r2SCAN predicts that a (10-13)-oriented Ce3Au2Sb3 surface (P6_3/mmc) has a surface energy σ of 0.92 J/m².
PBEsol gives a (111)-oriented Zr5N2 surface (C2/c) a work function Φ of 3.35 eV.
r2SCAN gives AgSbTeO6 (P-31c) (remark: no self-trapped carrier was found) a self-trapping energy EST for electrons of 0.00 eV.
r2SCAN predicts that a (112)-oriented Sc4ZrN5 surface (I4/mmm) has a surface energy σ of 1.79 J/m².
r2SCAN gives pyrochlore cadmium pyroantimonate a density ρ of 7.06 g/cm^3, an E_compound − E_competing phases of -56 meV atom⁻¹ and a crystal binding energy relative to isolated atoms of 4.01 eV per atom.
r2SCAN predicts that a (001)-oriented Ti5Ir surface (Cmmm) has a surface energy σ of 2.03 J/m².
r2SCAN predicts that In6WO12 (R-3) has an equilibrium crystal shape (ECS) elongation of 1, a degree of flatness of the equilibrium particle shape of 1.269, a fraction of the Wulff shape covered by the predominant {hkl} family of 48 %, a weighted surface energy of the Wulff shape of 0.97 J/m², a formation energy E_f of 5 nm NPs of -1.840 eV per atom and a particle sphericity from the Wulff construction of 0.88.
r2SCAN+rVV10 gives Ba3Ca4Sn4 (Immm) a B0 of 32 GPa.
r2SCAN gives a (10-10)-oriented Pd5AuIn3 surface (P6_3/mcm) (remark: on the Pd side of (10−10), O next to In, H to Pd) an energy barrier for H2O dissociation from the molecularly adsorbed state (r²SCAN) of 0.97 eV, a ΔE‡_diss from H2O(g) (r²SCAN) of 0.60 eV and a transition-state (TS) energy for H2O splitting at the r2SCAN level of 0.596 eV.
HSE06 predicts that HgAl2Se2 (R-3m) has a computed bandgap of 1.81 eV.
r2SCAN predicts that B2 caesium iodide (nonmagnetic calculation) has a computed bandgap of 4.50 eV. As measured, CsI (Pm-3m) has a band gap of 6.2 eV.
HSE06 predicts that Mg3SeS2 (Cc) has a computed minimum direct energy gap of 4.07 eV, a density ρ of 2.51 g/cm^3 and an E_compound − E_competing phases of 21 meV atom⁻¹.